Calculated properties

Compound	Symmetry	System	expt.	Functional	Remark	Result
Ti₃TaZn₂C₂ (titanium tantalum zinc carbide)	No. 156	-	-	DFT-LDA	-	electronic DOS in a window of about ±0.2 eV centered on the Fermi energy 0.650 states/eV per atom
Li₂MgCdSb₂ (lithium magnesium cadmium antimonide)	No. 115	on the lattice of Li2MgCdBi2	-	r2SCAN meta-GGA	-	bulk elastic modulus 30 GPa
chalcopyrite-type CuPN₂	-	-	-	vdW-DF2	-	bulk elastic modulus 174 GPa
Sr3Cr2O8	R-3m	-	-	HLE17	doubtful: the average over energy may be far from the value at the Fermi level itself, and can even change the other way	electronic DOS in a window of about ±0.4 eV centered on the Fermi energy 0.389 states/eV per atom
intermetallic Ni₂AuSn₄	No. 166	at 8 GPa	-	N12	-	electronic DOS in a window of about ±0.2 eV centered on the Fermi energy 0.341 states/eV per atom
C₁₀H₁₄FeN₄O₁₂	No. 2	at 8 GPa	-	HSE06 hybrid DFT	-	highest spin magnetic moment among all atomic sites 3.588 μ_B
Sn₂Cd₂S₃Se	No. 166	on the lattice of Pb2Sn2S3Se	-	DFT (PBEsol)	doubtful: the gap is so narrow that the bands may be inverted	average electron effective mass 0.18 m0
intermetallic Sr₂PtAuAl₁₂	No. 139	-	-	vdW-DF-C09	-	V/N 20.3 Å³/atom
Ag3SO4F	P-43m	-	-	r2SCAN meta-GGA	-	ΔE_f -1.05 eV per atom
RuN₃O₃Br	No. 186	on the lattice of FeN3O3Br	-	r2SCAN+D3(BJ)	-	harmonic mean of the directional hole effective masses 2.154 m0
SnSSe	No. 6	-	-	r2SCAN+D3(BJ)	-	average distance from the Sn site to its 6 nearest neighbors 2.641 Å
GaAu₂AsSe₄	No. 82	-	-	PET-OMat-S+D3(BJ) (machine-learned potential)	-	V/N 25.8 Å³/atom
Np₄O₄IBr₃	No. 107	-	-	PBEsol+SOC	-	magnetic moment 1.22 Bohr magnetons per atom
ZrMoSn₂S₈ (zirconium molybdenum tin sulfide)	No. 12	-	-	BEEF-vdW	-	calculated band-gap energy 0.00 eV
Li₃PSe₄ (lithium tetraselenophosphate)	No. 31	-	-	HSE06 hybrid DFT	-	ΔE_f -0.88 eV per atom
Si3Ge4	C2/m	-	-	SCAN	-	harmonic mean of the directional hole effective masses 0.149 m0
Ca₂SiSe₄	No. 11	-	-	r2SCAN meta-GGA	-	average electron effective mass 0.63 m0
RaSnH₆ (radium tin hydride)	No. 148	-	-	r2SCAN meta-GGA	-	calculated band-gap energy 1.92 eV
Bi2Te3-type indium(III) telluride	No. 166	at 0.5 GPa	-	r2SCAN+D3(BJ)	-	relative change in volume ΔV/V_0 -1.496 %
intermetallic Ta₅Cr₄Mo	No. 123	on the lattice of Ta5W4Mo	-	DFT (PBEsol)	-	bulk elastic modulus 149 GPa
intermetallic RuPtCu₂Al₂	No. 42	-	-	DFT (PBEsol)	-	ΔE_f -0.10 eV per atom
CaAs (calcium arsenide)	No. 189	-	volume 26.39 Å³/atom (diffraction)	DFT (PBEsol)	-	V/N 25.6 Å³/atom
ZrTi₃S₈ (zirconium titanium sulfide)	No. 166	-	-	HSE06+D3(BJ)	-	calculated direct band gap 0.563 eV; harmonic mean of the directional hole effective masses 0.264 m0; G_VRH 25.02 GPa; Young's modulus (Voigt–Reuss–Hill average) 64.16 GPa; second-order elastic constant C11 162.4 GPa; second-order elastic constant C12 32.24 GPa
GaAlLi₂SSe₃	No. 1	-	-	MACE-MPA-0 (machine-learned potential)	-	wavenumber of the lowest-lying optical phonon at the Brillouin zone centre (negative if imaginary) 77.40 1/cm
CaBaSbH	No. 186	-	-	optB88-vdW	-	bulk elastic modulus 29 GPa
CdSnZn₂Te₄ (cadmium tin zinc telluride)	No. 40	-	-	OFR2	doubtful: it includes the strain energy of another functional's geometry	total-energy difference E − E(ordered I-4) 2.435 meV/atom
Pb₅Sn₂Te₇ (lead tin telluride)	No. 71	Immm order with 48% unlike pairs	-	r2SCAN meta-GGA	-	V/N 34.2 Å³/atom
Al₂MgSe₂S₂	No. 5	-	-	r2SCAN meta-GGA	-	Debye temperature (elastic) 315.1 K
Ru₆SiSb	No. 123	-	-	r2SCAN meta-GGA	doubtful: it relaxed to a cell whose proportions differ from the given one's by over 8%	ΔE_f 0.12 eV per atom
SnNbPt₂Se₈ (tin niobium platinum selenide)	No. 10	-	-	rVV10	-	ΔE_f -0.38 eV per atom
Bi5SnS5	C2/m	-	-	DFT (PBEsol)	-	ΔE_f -0.16 eV per atom
Mg₄Hg₃S₃Te₄	No. 160	-	-	r2SCAN meta-GGA	-	density ρ 5.207 g/cm3; average nearest-neighbor distance ⟨d_NN⟩ 2.620 Å; a-axis lattice constant 4.374 Å; length of lattice vector c 75.37 Å; average distance from the Mg site to its 4 nearest neighbors 2.656 Å